DFT results

formula; space group; system; functional; remark; result; experimental value
TaSi2CGe2; Imm2; -; rev-vdW-DF2; -; calculated VBM–CBM gap 0.00 eV; -
Ga4SnAs2Se; I-42m; -; vdW-DF-cx; -; mean atomic volume 24.8 A^3/atom; -
AuCuF6; R-3, #148; -; DFT-PBEsol; -; "G_VRH 19.03 GPa; Hill Young's modulus EH 45.76 GPa; elastic stiffness c44 24.79 GPa; transverse sound velocity vt of the polycrystalline aggregate 1.859 km/s; elastic Debye temperature θD 252.9 K"; -
TiAlMoNi; Cmm2, #35; -; DFT-HSE06; -; "mean density of states in a window of roughly ±0.4 eV centred on EF 0.584 states/eV per atom; ω_max(Γ) of the simulation cell 347.2 cm^-1"; -
WVGeSi3; Cm, #8; -; PET-OMAD-S (machine-learned potential); without LO-TO splitting; top zone-centre optical mode 402 cm^-1; -
CrVO4-type indium phosphate; -; -; r2SCAN+D3(BJ); doubtful: it relaxed to a cell whose proportions differ from the given one's by over 8%; mean atomic volume 11.3 A^3/atom; volume = 11.75 Å³/atom (diffraction)
delafossite silver aluminate; R-3m, #166; (10-10) biaxial strain, ε = +2.4%; DFT-PBEsol; -; "E_strained − E_unstrained 15.67 meV atom⁻¹; average in-plane stress (σxx + σyy)/2 (tensile > 0) 9.065 GPa"; -
GeSn2Te2Se; C2, #5; -; HISS+SOC; -; calculated smallest valence-to-conduction band gap at the same k-point 0.421 eV; -
Al2BAs3; P3m1; at 3 GPa; DFT-PBEsol; -; mean atomic volume 19.2 A^3/atom; -
AgCuGa2O4; P-6m2; -2.4% biaxial strain in the (0001) plane; DFT-HSE06; -; "unit-cell parameter a 2.918 Å; unit cell dimension c 12.00 Å; D_calc 7.035 g cm⁻³; mean NN distance 1.944 Å; shortest Ga nearest-neighbour distance 1.971 Å; maximum first-shell Ga–neighbour separation r_max 1.972 Å"; -
KNaPH; P3m1, #156; -; DFT (LDA); -; orientationally averaged effective hole mass (harmonic average) 0.983 mₑ; -
Li2LaAlTe4; P2/m; -; DFT-PBEsol; doubtful: the gap is so narrow that the bands may be crossed or inverted; calculated VBM–CBM gap 0.14 eV; -
CsMgP; P4/nmm, #129; -; DFT-r2SCAN; -; mean atomic volume 29.2 A^3/atom; -
GaBNP; P3m1, #156; -; r2SCANh; -; calculated VBM–CBM gap 1.35 eV; -
TiMoSi2C4; P3m1, #156; external pressure of 12 GPa; DFT-PBEsol; -; mean density of states in a window of roughly ±0.2 eV centred on EF 0.268 states/eV per atom; -
TiTa2C3; Immm; -; WC; -; ΔEf -0.87 eV per atom; -